DFT results

PBE predicts that Pt2GeSi (Pmn21) (+1% biaxial strain in the (010) plane) has a D(E_F) of 0.232 states/eV per atom. HSEsol gives a 2D form of GeBiInS4 a theoretical bandgap of 0.79 eV. LAK predicts that KLaRu2O6 (potassium lanthanum ruthenium oxide) (I-42m, No. 121) (biaxially strained by -0.75% in the (001) plane) has a theoretical bandgap of 0.00 eV. PBE+D3(BJ) predicts that a sheet of Sb2Se2Te (-1.6% biaxial strain in its plane) (remark: doubtful) has an E_vac − E_VBM of 5.18 eV. HSE06@PBE predicts that HfSnS2Se2 (P3m1, No. 156) (+2% biaxial strain in (0001), no Poisson relaxation) has a theoretical bandgap of 1.03 eV. HSE06@PBE predicts that WMoO6 (tungsten molybdenum oxide) (P2_1, No. 4) (uniaxial [010] strain of -2.25%) has a theoretical bandgap of 3.18 eV. rVV10 gives alpha-SnSe (shear strain of +1.2% between the [001] and [100] directions) a theoretical min. direct gap of 0.827 eV. When unstrained SnSe (orthorhombic (GeS-type, Pnma)) is measured, the smallest direct gap is 1.07 eV (single crystal, 20 K, photoreflectance). PBEsol gives PbOSe (P2_13, No. 198) a V/N of 19.3 A^3/atom. PBEsol gives PtAg3Sn4 intermetallic (P2/m, No. 10) a heat of formation of -0.16 eV/atom. revPBE predicts that SiSn (P63/mmc) has a D(E_F) of 0.520 states/eV per atom and an average v_F of 9.595 10⁵ m/s. PBE predicts that CoFe intermetallic (Amm2, No. 38) has a density of electronic states g(E) within roughly 0.2 eV on either side of the Fermi level of 0.877 states/eV per atom, a degree of spin polarisation around E_F of -62.55 % and a maximum local spin moment of 2.691 Bohr magnetons. Measurements on CoFe (Pm-3m) find an ordered moment of 2.9 μB (for Fe). PBEsol predicts that Ca2TiZrO6 (calcium titanium zirconium oxide) (P4/mmm, No. 123) (external pressure of 2 GPa) has a V/N of 12.4 A^3/atom.